VIr<sub>2</sub>Al<sub>8</sub> (space group Immm)
functional: HISS+SOC
density of states within about 0.4 eV of the Fermi energy: 0.120 states/eV per atom

BaTiV<sub>2</sub>O<sub>8</sub> (space group P-3m1), (10-10) face, 9.5 Å thick
functional: r²SCAN
ionization potential (IP): 7.53 eV

wurtzite MgTe (space group P63mc), Ca substituting for Mg, 1 in 18
functional: DD-RSH-CAM
computed widest band gap in the vicinity of the Fermi level: 3.717 eV
computed energy separation between the highest filled and lowest empty states: 3.717 eV
experiment: undoped MgTe (β, wurtzite, P63mc): band gap = 3.49 eV (direct)

Sc4PdAu2Ga (space group R-3m), neutral Sc-on-Pd antisite, 32-atom cell
functional: r²SCAN
density of states within about 0.4 eV of the Fermi energy: 0.810 states/eV per atom

inverse spinel cobalt orthotitanate (space group Imma)
functional: r²SCAN
remark: not the ground state
largest local spin magnetic moment μ<sub>spin</sub>: 2.632 μB
experiment: Co2TiO4 (alloy, Fd-3m): ordered moment = 2.11 μB (for Co, 1.6 K, neutron powder diffraction)

TaNb<sub>2</sub>W<sub>4</sub>Mo (space group Pmmm), vanadium substitutional on Nb, 1 out of 8
functional: r²SCAN
cell length a: 4.517 Å
b-axis lattice constant: 4.531 Å
lattice parameter c: 6.403 Å
⟨d⟩ from the doped site to its 8 NNs: 2.742 Å
lattice volume change on a per-atom basis: -0.805 %

Cd6S5Se (space group C222)
functional: r2SCAN+D3(BJ)-ATM
ΔE<sub>f</sub>: -0.83 eV/atom

Ge<sub>3</sub>C<sub>5</sub> (space group Cm)
functional: TPSS
ΔE<sub>f</sub>: 0.71 eV/atom

Y6AsS5 (space group C2/m)
functional: r²SCAN
bulk modulus B<sub>0</sub>: 95 GPa

Sc2AlN3 (space group C2/m)
functional: HSE
cell length a: 15.94 Å
b-axis lattice constant: 3.077 Å
lattice parameter c: 5.334 Å
theoretical density: 4.268 g/cm³
avg. NN distance r<sub>NN</sub>: 2.142 Å
β (conventional cell): 109.0 °

ordered Cu<sub>2</sub>Mo<sub>0.5</sub>W<sub>0.5</sub>Se<sub>4</sub> (space group I-4m2)
functional: r²SCAN
computed energy gap: 0.94 eV

YTiVIr<sub>2</sub> (space group F222)
functional: GGA-PBEsol
remark: doubtful: it relaxed to a cell whose proportions differ from the given one's by over 8%
elastic constant C<sub>33</sub>: 246.3 GPa
elastic constant C<sub>44</sub>: 47.61 GPa
ν (Hill average): 0.362
longitudinal sound speed in the polycrystalline material: 4.795 km s⁻¹
aggregate shear-wave velocity V<sub>S</sub>: 2.228 km s⁻¹
Debye temperature derived from elastic moduli: 284.2 K

Fe<sub>2</sub>NiGa (space group F-43m), (110) face, 4.0 Å thick
functional: GGA-PBEsol
computed energy gap: 0.00 eV

InGaZnO<sub>4</sub> (IGZO) (space group R3m), Cr<sub>In</sub> center, 1 out of 4
functional: r2SCAN+rVV10
total spin magnetic moment of the cell: 3 μB
largest local spin magnetic moment μ<sub>spin</sub>: 2.643 μB

NiCuAl<sub>4</sub> (space group P-3m1), (10-10) face, 9.8 Å thick
functional: HSE03
computed energy gap: 0.00 eV

Ca<sub>2</sub>Zr<sub>3</sub>O<sub>8</sub> (space group C2/m), (100) face, 15.7 Å thick
functional: HSE
computed minimum direct energy gap: 4.794 eV

BaMgCu (space group P4/nmm)
functional: OFR2
remark: doubtful: it includes the strain energy of another functional's geometry
ΔE<sub>f</sub>: -0.02 eV/atom

Cd<sub>2</sub>ZnS<sub>2</sub>Se (space group R3), Te<sub>Se</sub> center (next to 4 Cd), 1 out of 4
functional: r2SCAN+SOC
remark: doubtful: it includes the strain energy of another functional's geometry
ΔE<sub>sub</sub>: 0.84 eV

ordered Nb<sub>2</sub>Se<sub>1.5</sub>S<sub>1.5</sub> (space group Pm)
functional: LAK
remark: doubtful: it includes the strain energy of another functional's geometry
ΔE<sub>f</sub>: -1.08 eV/atom

ordered Ga<sub>0.5</sub>Al<sub>0.5</sub>P<sub>0.75</sub>Sb<sub>0.25</sub> (space group P3m1), Ge<sub>Al</sub> center (next to 3 P and 1 Sb), 25% Ge-doped
functional: PBE0
remark: doubtful
total spin magnetic moment of the cell: 0.375 μB
largest local spin magnetic moment μ<sub>spin</sub>: 0.075 μB

Ge3As2P (space group C2/m), sheet, 2 layers
functional: HSE06+D3(BJ)
electron affinity: 3.74 eV

NaLi2Sb (space group Fm-3m)
functional: MS0
remark: doubtful: it includes the strain energy of another functional's geometry
ΔE<sub>f</sub>: -0.61 eV/atom

ZnSe (space group Pmmn), (100) surface, 6.0 Å film
functional: PET-OMat-S+D3(BJ) (machine-learned potential)
surface formation energy: 0.50 J/m^2
experiment: ZnSe (F-43m): surface energy = 0.6 J/m² ((110) face, fracture energy, fracture experiments)

LiNbO3-type magnesium titanate (space group R3c), W<sub>Mg</sub> center, 1 out of 8
functional: HSE
ΔE<sub>sub</sub>: 5.12 eV